Computed values

Li₉Ni₄Sn₁₁ (Cmmm) / DFT (r2SCAN) / magnetic moment per atom: 0.0 μB/atom
MnFe₃O₅ (Cmcm) / r²SCAN+U / magnetisation μ₀M with spins free to rotate: 0.04 T / m_net per magnetic atom (spins free to rotate): 0.09 Bohr magnetons
Sc₄Os₇Ge₆ (Im3̄m) / DFT (r2SCAN) / energy release (−ΔE) on reactive uptake of N₂: 4.81 eV per molecule / N₂ mass uptake (step 1): 0.7 %
sodium ditungstate (Na₂W₂O₇) (Cmc2₁) / DFT (r2SCAN) / cell volume per atom: 13 Å³ per atom; vs experiment: Na2W2O7 (Cmce): volume = 14.36 Å³/atom (diffraction)
CuFeO₃ (P2₁2₁2₁) / r²SCAN+U+rVV10 / formation energy from the elements: -1.0 eV atom⁻¹
Li6Pd2Si (R-3m), (21-31) surface / DFT (r2SCAN) / specific surface energy: 0.9 J/m^2
CdAlSbTe (R3m) / r²SCAN's bands and phonons, by Fröhlich's formula / Fröhlich α (electron or hole, whichever is larger) with r2SCAN phonons: 0.4
face-centered cubic lanthanum / DFT (r2SCAN) / magnetic moment per atom: 0.0 μB/atom
GaPSe₂S₂ (P2₁/c) / hybrid DFT (HSE06) / cell volume per atom: 29 Å³ per atom
Mn₃Co₄Al (I4/mmm), (114)-oriented surface / DFT (r2SCAN) / E_vac − EF: 4.5 eV
Ba₂NbO₄ (I4/mmm) / DFT (r2SCAN) / cell volume per atom: 16 Å³ per atom
Ba₂Bi₂O₅ (P2₁/c) / r²SCAN+rVV10 / K0: 56 GPa
ScAlCO (R3̄m) / r²SCAN+rVV10 / formation energy from the elements: -1.9 eV atom⁻¹
Li₅Fe₄Si₆O₂₀ (P1) / r²SCAN+U / computed direct gap Eg^dir: 0.74 eV
Mg9Si5 (P63/m), (0001) surface / DFT (r2SCAN) / specific surface energy: 1.0 J/m^2
KLiTiF₆ (P312) / hybrid DFT (HSE06) / computed bandgap energy: 7.3 eV
cesium tellurate (Cs₂TeO₄) (Pnma) / DFT (r2SCAN) / formation energy from the elements: -1.5 eV atom⁻¹
SrSiN₂ (Cmce) / DFT (r2SCAN) / formation energy from the elements: -1.4 eV atom⁻¹
V₃Zn₂N (P4₁32), (110)-oriented surface / DFT (r2SCAN) / E_vac − EF: 4.3 eV
AgGaAl4S8 (P-42m) / DFT (r2SCAN) / theoretical density: 2.96 g/cm^3 / formation energy ΔEcp relative to the most competing phases: 16 meV per atom / cohesive energy: 4.18 eV atom⁻¹
TiIrSi (Pnma), (112)-oriented surface / DFT (r2SCAN) / specific surface energy: 2.2 J/m^2
YCu₄Al₂ (I4/mmm) / DFT (r2SCAN) / cell volume per atom: 15 Å³ per atom
Sc₂Fe₃Ga₄ (Cmc2₁) / DFT (r2SCAN) / theoretical density: 6.39 g/cm^3 / formation energy ΔEcp relative to the most competing phases: 113 meV per atom / cohesive energy: 4.03 eV atom⁻¹ / electronic DOS g(EF): 0.42 per eV per atom
Na₂Mn₃O₇ (P1̄) / hybrid DFT (HSE06) / computed bandgap energy: 3.5 eV